Simulation summary

| Compound | Space group | Case | Method | Remark | Result | experiment |
|---|---|---|---|---|---|---|
| C4Si3Sn | P-43m | neutral C-on-Si antisite, 32-atom cell, from the pure elements | MACE-MPA-0 (machine-learned potential) | - | energy of formation 4.3 eV | - |
| CN2Nb2Ta4 | P1 | - | GGA-PBE | doubtful: it includes the strain energy of another functional's geometry | E_mix (ref. Ta4Nb2N3 and Ta4Nb2C3, both Cm) -27.10 meV per atom | - |
| MoNb2W2 | C2/m | - | AM05 | - | computed E_gap 0.0 eV | - |
| zirconium mononitride (ZrN) | - | film with its surfaces parallel to the (10-10) planes, about 8 Å thick, with V for the outermost Zr | r²SCAN | - | DOS within ~0.2 eV of E_F 0.318 states/eV per atom; spin polarization near the Fermi level 18.93 %; maximum local spin moment 1.785 Bohr magnetons | - |
| In4GaAs4Sb | R3m | (11-20) surface, 4.3 Å film | GGA-PBEsol | - | ionization potential 5.0 eV | - |
| Si4TaTi(110) | F222 | 6.2 Å film | GGA-PBEsol | - | DOS within ~0.2 eV of E_F 0.660 states/eV per atom | - |
| BrCl4Na5 | R-3m | neutral Cl vacancy (site 1 of 2), 30-atom cell | HSE | - | computed largest E_g near the Fermi energy 3.486 eV; computed E_gap (HOMO-LUMO) 0.678 eV; net μ_spin per cell 0.999 Bohr magnetons; maximum local spin moment 0.019 Bohr magnetons | - |
| C7Si5 | P1 | - | GFN1-xTB (tight binding) | - | atomic volume 10 Å³ per atom | - |
| perovskite cesium cadmium fluoride | - | Hg at the Cd position, 1 in 8 | GGA-PBEsol | doubtful: it includes the strain energy of another functional's geometry | substitutional energy 2.3 eV | - |
| CdI2-type tin(IV) selenide | - | 2D form, 2 layers | r²SCAN | - | conduction band minimum below the vacuum level 5.3 eV | SnSe2 (P-3m1): electron affinity 5.18 eV (n-type) |
| CdCl6Ti | - | 2D form | LDA | - | conduction band minimum below the vacuum level 6.0 eV | - |
| Cl6CsMg2Tl | P-6m2 | - | GGA-PBEsol | - | calculated density 3.823 g/cm³; mean nearest-neighbour distance 2.689 Å; a-axis lattice constant 7.010 Å; unit cell dimension c 6.109 Å; average distance between Cs and its 12 nearest neighbours 3.604 Å; average distance between Tl and its 12 nearest neighbours 3.602 Å | - |
| GeO8SiSn2 | C2 | - | PBE0 | - | computed E_gap 5.3 eV | - |
| zinc-blende InP | F-43m | (110) surface, 8.4 Å film | r²SCAN | - | ionization potential 5.5 eV | ionisation energy 5.69 eV ((110) face, photothreshold) |
| rutile TiO2 | P42/mnm | (001) surface, 5.9 Å film | HSEsol | - | ionization potential 8.0 eV | ionisation energy 7.57 eV (single crystal, (001) face, UPS work function plus XPS valence-band edge) |
| KBi2 | I41/amd | Rb substituting for K, under +3.6% of biaxial strain in the (001) plane, 1 in 8 | GGA-PBEsol | - | a-axis lattice constant 6.922 Å; unit cell dimension c 9.115 Å; ⟨d⟩ from the doped site to its 16 NNs 4.025 Å; atomic volume change ΔΩ/Ω_0 0.299 % | - |
| WMo2 | C2/m | (010) surface, 8.9 Å film | r²SCAN | doubtful: it includes the strain energy of another functional's geometry | surface energy per unit area 3.2 J/m2 | - |
| AuMgPbY | I-4m2 | neutral Au-on-Pb antisite, under -1% of biaxial strain in the (001) plane, 32-atom cell, from the pure elements | GGA-PBE | - | energy of formation -1.2 eV | - |
| MoW4 | R-3m | Nb at the Mo position, 1 in 7 | PET-MAD-S 1.6 (machine-learned potential) | - | substitutional energy -0.2 eV | - |
| InN4Sc3 | I4/mmm | - | GGA-PBEsol | - | computed E_gap 0.5 eV | - |
| NbP2Ta(010) | Pc | 14.1 Å film | GGA-PBEsol | - | work function 4.1 eV | - |
| CdO2Zn(11-20) | R3m | 10.1 Å film | GGA-PBEsol | - | mean nearest-neighbour distance 1.974 Å; z_max − z_min of the slab's atomic positions 8.891 Å; minimum interatomic distance 1.854 Å | - |
| SSeW | P-6m2 | neutral W vacancy (next to 6 S), 24-atom cell | LDA | doubtful | net μ_spin per cell 0.445 Bohr magnetons; maximum local spin moment 0.047 Bohr magnetons | - |
| TaS2 | R-3m | sheet, 2 layers | vdW-DF-cx | - | DOS within ~0.2 eV of E_F 0.495 states/eV per atom | - |